DFT results

Within vdW-DF-cx, NaCaBiI6 (space group P312) is found to have a formation energy per atom of -0.98 eV per atom.

CrTlF3 (space group P2_1/c, monoclinic) was studied in r2SCAN+U, where its formation energy per atom equals -2.38 eV per atom.

dolomite-type barium titanium borate (space group R-3, rhombohedral) was studied in r2SCAN+U, where its formation energy per atom equals -3.10 eV per atom.

SnRe2W2Ta5 (space group R-3m, rhombohedral) was studied in r²SCAN, where its formation energy per atom equals -0.16 eV per atom.

HgSrCs2F6 (space group Fm-3m, cubic) was studied in r²SCAN, where its formation energy per atom equals -2.93 eV per atom.

Fe2LaAsF4 (space group C2/m, monoclinic) was studied in r2SCAN+U, where its formation energy per atom equals -2.53 eV per atom.

TiMnRb2Cl6 (space group C2/m, monoclinic) was studied in HSE, where its formation energy per atom equals -1.92 eV per atom.

NaCs2P7 (space group P1, triclinic) was studied in HSEsol, where its formation energy per atom equals -0.42 eV per atom.

Within r²SCAN, NiGdSi (space group Pnma, orthorhombic) is found to have a formation energy per atom of -0.76 eV per atom.

Within r²SCAN, Be2BaN2 (space group I4/mcm, tetragonal) is found to have a formation energy per atom of -1.15 eV per atom.

CrB2 (chromium diboride) (space group P6_3/mmc, hexagonal) was studied in GGA-PBE, where its formation energy per atom equals -0.28 eV per atom. Measurements on CrB2 (C32, hexagonal, P6/mmm) find a formation enthalpy of -31 kcal/mol.

RbGe3AsS5 (space group Cc) was studied in r2SCAN+rVV10, where its formation energy per atom equals -0.56 eV per atom.

Within r²SCAN, CeFe3Rh12 (space group P4/mmm) is found to have a formation energy per atom of -0.21 eV per atom.

Within r²SCAN, NaLi2Au4 (space group I4/mmm) is found to have a formation energy per atom of -0.38 eV per atom.

Au2K (space group I4/mmm, tetragonal) was studied in GGA-PBE, where its formation energy per atom equals -0.23 eV per atom.

Co3La (space group R-3m, rhombohedral) was studied in r²SCAN, where its formation energy per atom equals -0.04 eV per atom.

PtYP (space group P-6m2, hexagonal) was studied in r²SCAN, where its formation energy per atom equals -1.52 eV per atom.

RuO2 (ruthenia) (space group P2_1/m, monoclinic) (NSP calculation) was studied in r2SCAN+rVV10, where its formation energy per atom equals -1.00 eV per atom. As measured, RuO2 (P42/mnm) has a formation enthalpy of -72.8 kcal/mol, or -1.05 eV/atom (298 K).

Within r²SCAN, Y4Ni4Si7 (space group Cmcm) is found to have a formation energy per atom of -0.87 eV per atom.

Within GGA-PBE, Nd4Te3S4 (space group C2/m, monoclinic) is found to have a formation energy per atom of -1.71 eV per atom.

PbNi2Y2 (space group Cmmm, orthorhombic) was studied in r²SCAN, where its formation energy per atom equals -0.52 eV per atom.

cubic lanthanum cobaltate (space group Pm-3m, cubic) was studied in r²SCAN, where its formation energy per atom equals -2.51 eV per atom. Measurements on LaCoO3 (R-3c) find a formation enthalpy of -1232 kJ/mol (powder, 298.15 K, acid solution calorimetry).

Tm3ScO6 (space group R-3) was studied in GGA-PBE, where its formation energy per atom equals -3.63 eV per atom.

NiC4N3 (space group C2/m, monoclinic) (NSP calculation) was studied in r2SCAN+rVV10, where its formation energy per atom equals 0.47 eV per atom.